DFT results

As measured, BaNiF4 (Cmc21) has a volume of 14.59 Å³/atom (296 K, diffraction). GGA-PBE predicts that orthorhombic BaNiF4 (space group Cmc21) has a volume per atom of 15.4 Å³ per atom.

GGA-PBEsol predicts that cubic ordered Cs0.25K0.75F (space group Pm-3m) has a volume per atom of 21.2 Å³ per atom.